DFT results

* Nb3Pd (space group No. 223): r²SCAN frequency of the highest optical mode at Γ in the computed cell 246.2 cm⁻¹, Poisson's ratio νH in the Hill approximation 0.327, aggregate compressional wave velocity VP 5.692 km s⁻¹, transverse sound velocity vt of the polycrystalline aggregate 2.883 km s⁻¹, Debye temperature from elastic constants 372.1 K
* CdHgSe2 (space group No. 123): LDA (VWN) density of states within about 0.2 eV of the Fermi energy 0.364 states/eV per atom, average vF 6.034 10⁵ m/s
* zinc aluminum selenide (ZnAl2Se4) (space group No. 111), ε = +1.5% along [110], all other strain components zero: HISS calculated direct gap Eg,dir 3.445 eV, ΔE vs. the undeformed cell 1.838 meV per atom, uniaxial stress (tension positive) 1.633 GPa; vs expt.: unstrained ZnAl2Se4 (I-4): band gap 3.5 eV (single crystal, 298 K)
* lanthanum nitride (LaN) (space group No. 194): HSE06 calculated direct gap Eg,dir 1.288 eV
* Mg2Pd3Si (space group No. 166): GGA-PBEsol density of states within about 0.2 eV of the Fermi energy 0.206 states/eV per atom, isotropic shear modulus μ (Hill approximation) 61.39 GPa, isotropic Young's modulus in the Voigt–Reuss–Hill (VRH) scheme 159.8 GPa, elastic stiffness constant C11 225.6 GPa, elastic stiffness constant C12 83.54 GPa, elastic stiffness constant C13 83.73 GPa
* MgZnO2 (space group No. 65), 3 GPa: HSE06 calculated direct gap Eg,dir 3.839 eV; vs expt.: MgZnO2 (alloy, P63mc): band gap 4.5 eV (film)
* InSbS4 (space group No. 82): PET-OMat-S (machine-learned potential) (remark: without LO-TO splitting) top zone-centre optical mode 359 cm⁻¹
* In7N3As3Sb (space group Imm2), -1.6% uniaxial strain along [001]: rMS-RPBEl density of states within about 0.4 eV of the Fermi energy 0.139 states/eV per atom